HSE12 predicts that Ir7Ga (Fm-3m, No. 225) has a theoretical bandgap of 0.0 eV.
HSE06 gives Mg6GeO8 (Fm-3m, No. 225) (-4.5% (001) biaxial strain, out-of-plane dimension fixed) a theoretical direct gap Eg,dir of 6.799 eV.
PBEsol predicts that PbGe2Te3 (Cm) (-2% biaxial strain in the (001) plane) has a lowest zone-center optical phonon frequency (negative if imaginary) of 43.98 1/cm.
GFN1-xTB (tight binding) gives PbSi5C6 (Pmm2, No. 25) a bulk elastic modulus of 187 GPa.
As measured, unstrained ZnP2 (P21/c) has a static permittivity of 10.1 (along b). r2SCAN gives α-ZnP2 (P43212) (+3% shear strain between [001] and [100]) an ε(0) of 10.
MS2 predicts that CaAg2In (P4/mmm, No. 123) has a V/N of 22 A^3/atom.
HSE06 gives Ga7PAs6 (I-4m2) an electron effective mass m* of 0.07 m0.
PET-MAD-S 1.6 (machine-learned potential) gives CsRbH2I4 (I422, No. 97) an enthalpy of formation of -1.0 eV atom⁻¹.
HISS gives CaBi2O4 (C2/m, No. 12) a theoretical direct gap Eg,dir of 3.583 eV.
HSE06 gives In4Al2AsPSb4 (C2, No. 5) a theoretical direct gap Eg,dir of 0.673 eV.
mTASK predicts that ZnSiN2 (R3m) has a directionally averaged hole effective mass (harmonic mean) of 0.700 m0.
PBEsol predicts that HgSnBiP (I2_12_12_1, No. 24) (remark: doubtful: the average over energy may be far from the value at the Fermi level itself, and can even change the other way) has a density of states within about 0.2 eV of the Fermi energy of 0.200 states/eV per atom.
PET-MAD-S 1.6 (machine-learned potential) predicts that ordered ZnSe0.5Te0.5 (P3m1, No. 156) has an enthalpy of formation of -0.7 eV atom⁻¹.
HSE06 gives stannite-type Cu2HgSnTe4 a theoretical bandgap of 0.4 eV.
r2SCAN predicts that LaPdHgGa2 (I-4m2, No. 119) has a density of states within about 0.2 eV of the Fermi energy of 0.575 states/eV per atom.
HSEsol gives YCuO3 (R-3c, No. 167) a theoretical bandgap of 0.0 eV.
rev-vdW-DF2 gives ordered Mg0.25Zn0.75O (Cmcm, No. 63) (remark: doubtful: it includes the strain energy of another functional's geometry) an enthalpy of formation of -1.9 eV atom⁻¹.
PBEsol+DMFT gives NbIr4 (I4/m, No. 87) a theoretical bandgap of 0.0 eV.
HSE06 gives Ba2SrMn2O8 (R-3m, No. 166) (biaxial ε∥ = -0.75%, (0001) plane) a maximum spin magnetic moment on a single atom of 1.619 Bohr magnetons, a strain energy Es of 0.702 meV per atom and an average in-plane stress (tensile positive) of -1.001 GPa.
Experiment gives unstrained H4NBr (phase II, disordered cubic (CsCl type), P-43m) a highest zone-centre phonon of 3135 cm⁻¹ (single crystal, 300 K, F2 N-H stretch (nu3), highest Raman-active fundamental, Raman scattering). PBEsol+D3 gives γ-H4NBr (+1.5% strain along [100], no Poisson relaxation) (remark: without LO-TO splitting) a highest Γ-point phonon frequency of 3088 1/cm.
LDA gives Cs4TlBr5 (I4, No. 79) (biaxial ε∥ = +1%, (001) plane) an average electronic part of the relative permittivity of 2.895, an isotropically averaged refractive index n(λ → ∞) of 1.701 and an optical birefringence (extraordinary minus ordinary) of 0.001.
TM gives ordered CdS0.5Se0.5 (I4_1/amd, No. 141) (biaxial ε∥ = +1.5%, (001) plane) a V/N of 22 A^3/atom.
When Mg2SiO4 (spinel, Fd-3m) is measured, the highest zone-centre phonon is 837 cm⁻¹ (powder, micro-Raman). r2SCAN+D3(BJ)-ATM predicts that Mg2SiO4 (magnesium orthosilicate) (I-42d, No. 122) (remark: without LO-TO splitting) has a highest Γ-point phonon frequency of 958 1/cm.
LDA gives Fe6ZnSi (P4/mmm, No. 123) (remark: doubtful: it relaxed to a cell whose proportions differ from the given one's by over 8%) a magnetic moment of 0.8 μ_B/atom.